First-principles data

formula & space group & case & functional & remark & result & expt. \\
\hline
tetragonal V5Cr3 & P4/mmm & -1% uniaxial deformation along [110] & r2SCAN meta-GGA & - & volume per atom 12.4 Å³ per atom & - \\
TiRh & P4/mmm & +2% biaxial strain in the (001) plane & HSE06 hybrid DFT & - & theoretical band gap 0.00 eV & unstrained TiRh (phase not stated): band gap 0 eV (a metal, no gap) \\
tetragonal FeSi2 (iron disilicide) & I4/mmm & - & r2SCAN meta-GGA & - & magnetic moment 0.61 μ_B/atom & - \\
triclinic C12H10AgN12 & P-1 & - & HSE06+D3(BJ) & doubtful: the cells may be in different spin or electronic states, so their differences needn't come from the stated change & theoretical band gap 0.00 eV & - \\
tetragonal Ru2Co8In5Ga & I4/mmm & - & r2SCAN meta-GGA & - & cell parameter a 4.306 Å; length of lattice vector c 24.53 Å; crystallographic density D_x 9.620 g/cm3; mean nearest-neighbour distance 2.602 Å & - \\
In2Ga2N3As & R3m & - & PET-OMAD-S (machine-learned potential) & - & lowest zone-centre optic mode frequency (negative when imaginary) 47.67 1/cm & - \\
Co6Sn5Al & Cmmm & no spin & GGA-PBEsol & - & theoretical band gap 0.00 eV & - \\
trigonal RbNaIrF6 & P312 & - & GGA-PBEsol & - & volume per atom 18.5 Å³ per atom & - \\
hexagonal MnCN2 (manganese carbodiimide) & P63/mmc & at the lattice parameters of CoCN2 & PBEsol+DMFT & - & theoretical band gap 1.14 eV & unstrained MnCN2 (R-3m): band gap 3.4 eV (powder, 295 K, N K-edge X-ray emission and absorption) \\
tetragonal Co3GeO4 & I-42m & - & DFT-LDA & - & magnetic moment 0.90 μ_B/atom & - \\
SiSe2 & Ibam & +1.5% uniaxial strain along [100], other dimensions held & DFT-LDA & - & orientationally averaged effective hole mass (harmonic average) 1.525 m_0 & - \\
tetragonal Ga2Al4P3Sb3 & P-4m2 & -3.6% biaxial strain parallel to (001) & TASK & - & conduction-band effective mass 0.27 m_0 & - \\
cubic perovskite BaFeO3 & - & -1.2% uniaxial deformation along [111] & HSE06 hybrid DFT & - & D(E) averaged from about 0.2 eV below to about 0.2 eV above E_F 0.074 states/eV per atom; spin polarisation of the electronic states near the Fermi level 99.99 %; largest local spin magnetic moment μ_spin 3.741 μ_B & - \\
cubic Cu6SnMoS8 & F-43m & at a pressure of 2 GPa & GGA-PBEsol & - & conduction-band effective mass 0.16 m_0 & - \\
trigonal YAl6BN8 & P3m1 & - & TASK & doubtful & conduction-band effective mass 2.36 m_0 & - \\
K2Li2HfS4 & C2/m & +3.38% shear strain between [010] and [001] & GAM & doubtful & orientationally averaged effective hole mass (harmonic average) 0.840 m_0 & - \\
tetragonal VAu5Ag2 & I4/mmm & - & DFT-LDA & - & volume per atom 16.1 Å³ per atom & - \\
trigonal AlAsSiS & P3m1 & +0.5% biaxial strain parallel to (0001) & optB88-vdW & - & orientationally averaged effective hole mass (harmonic average) 0.528 m_0 & - \\
tetradymite-type Sb2SeTe2 & - & strained +1.8% in shear between [1-100] and [0001] & optB88-vdW & doubtful: the gap is so narrow that the bands may be crossed or inverted & theoretical smallest direct gap 0.045 eV & unstrained Sb2SeTe2 (R-3m): band gap 0.34 eV (296 K, optical transmission) \\
orthorhombic VNi2Si3 & Fmmm & - & PBEsol+DMFT & - & theoretical band gap 0.00 eV & - \\
ZrTi2Ta6 & C2/m & - & r2SCAN meta-GGA & - & Debye temperature Θ_D from the average sound velocity 228.5 K & - \\
monoclinic SrW2S6 & C2/m & - & GGA-PBEsol & - & median ħω of optical transitions 2.483 eV & - \\
Sr2PtCoSi2 & P-4m2 & -1.6% biaxial strain in the (001) plane & r2SCAN meta-GGA & - & cell parameter a 3.886 Å; length of lattice vector c 9.382 Å; crystallographic density D_x 5.689 g/cm3; mean nearest-neighbour distance 2.617 Å; smallest first-neighbour distance of strontium 3.155 Å; longest Sr bond length in the first coordination shell 3.465 Å & - \\
cubic Hg4STe3 & P-43m & biaxially strained by +1.5% in the (001) plane, cell otherwise fixed & r2SCAN meta-GGA & - & mean nearest-neighbour distance 2.734 Å; smallest first-neighbour distance of sulfur 2.658 Å; longest S bond length in the first coordination shell 2.658 Å & - \\
C14H9I & Pnma & at 3 GPa & DFT-LDA & - & conduction-band effective mass 0.80 m_0 & - \\
trigonal RuNi3Pt2 & P3m1 & at the lattice parameters of RuNi3Cu2 & GGA-PBEsol & - & magnetic moment 0.22 μ_B/atom & - \\
rhombohedral Al5N2As2Sb & R3m & - & PET-OMAD-S (machine-learned potential) & - & lowest zone-centre optic mode frequency (negative when imaginary) 42.59 1/cm & - \\
rhombohedral CdMn3Se2Te2 & R3m & at the lattice parameters of CdZn3Se2Te2 & r2SCAN+rVV10 & - & largest local spin magnetic moment μ_spin 4.521 μ_B & - \\
rhombohedral Hg7S6Te & R-3m & - & PET-MAD-S 1.6 (machine-learned potential) & - & lowest zone-centre optic mode frequency (negative when imaginary) -141.1 1/cm & - \\
tetragonal Ta3Ag2 & I4/mmm & at the lattice parameters of Ta3Cu2 & r2SCAN meta-GGA & - & D(E) averaged from about 0.2 eV below to about 0.2 eV above E_F 0.511 states/eV per atom & - \\
C14H14N4S4 & P-1 & - & HSE06+D3(BJ) & - & theoretical smallest direct gap 0.678 eV & - \\
Pt3S2Se2Te2 & P3m1 & - & rev-vdW-DF2 & - & E_form -0.36 eV/atom & - \\